Computed values

Q: What does DFT (r2SCAN) give for tetragonal Bi2HoO4Cl (P4/mmm, no. 123) (remark: 4f levels left out)?
A: The rate of change of the band gap with pressure is -19.9 meV/GPa, the theoretical bandgap volume deformation potential α_V is 1.41 eV, the theoretical direct band gap deformation potential ∂E_g,dir/∂ln V is 2.20 eV and the hydrostatic bulk modulus is 70.7 GPa.

Task: estimate the DFT (r2SCAN) result for Pb3GeO5 (P21).
Answer: rate of change of the band gap with pressure 13.1 meV/GPa, theoretical bandgap volume deformation potential α_V -0.40 eV, theoretical direct band gap deformation potential ∂E_g,dir/∂ln V 0.96 eV and hydrostatic bulk modulus 30.3 GPa

Task: estimate the DFT (r2SCAN) result for tetragonal PtCuAgF6 (P42nm, no. 102).
Answer: rate of change of the band gap with pressure 6.9 meV/GPa, theoretical bandgap volume deformation potential α_V -0.52 eV, theoretical direct band gap deformation potential ∂E_g,dir/∂ln V -0.62 eV and hydrostatic bulk modulus 74.3 GPa

Task: estimate the DFT (r2SCAN) result for trigonal PdBiTeO6 (P-31c, no. 163).
Answer: rate of change of the band gap with pressure 5.5 meV/GPa, theoretical bandgap volume deformation potential α_V -0.75 eV, theoretical direct band gap deformation potential ∂E_g,dir/∂ln V -0.68 eV, normalized volume derivative of the magnetic moment, (V/M)(dM/dV) -0.01 and hydrostatic bulk modulus 137 GPa

Task: estimate the DFT (r2SCAN) result for tetragonal MgS (P42/mnm, no. 136).
Answer: rate of change of the band gap with pressure 74.8 meV/GPa, theoretical bandgap volume deformation potential α_V -3.97 eV, theoretical direct band gap deformation potential ∂E_g,dir/∂ln V -3.97 eV and hydrostatic bulk modulus 53.0 GPa
Measurements on MgS (Fm-3m) find a bulk modulus of 78.9 GPa (powder, high-pressure equation of state).

Q: What does DFT (r2SCAN) give for cubic Al5Y3S12 (Ia-3d, no. 230)?
A: The rate of change of the band gap with pressure is -9.7 meV/GPa, the theoretical bandgap volume deformation potential α_V is 0.82 eV, the theoretical direct band gap deformation potential ∂E_g,dir/∂ln V is 0.82 eV and the hydrostatic bulk modulus is 84.5 GPa.

Task: estimate the DFT (r2SCAN) result for monoclinic ZnLa2S4 (P21/m, no. 11).
Answer: rate of change of the band gap with pressure -103 meV/GPa, theoretical bandgap volume deformation potential α_V 5.25 eV, theoretical direct band gap deformation potential ∂E_g,dir/∂ln V 6.08 eV and hydrostatic bulk modulus 51.0 GPa

Q: What does r2SCAN+rVV10 give for tetragonal Bi2Mg2Ba (I4/mmm, no. 139)?
A: The rate of change of the band gap with pressure is -66.0 meV/GPa, the theoretical bandgap volume deformation potential α_V is 2.36 eV, the theoretical direct band gap deformation potential ∂E_g,dir/∂ln V is 2.69 eV and the hydrostatic bulk modulus is 35.7 GPa.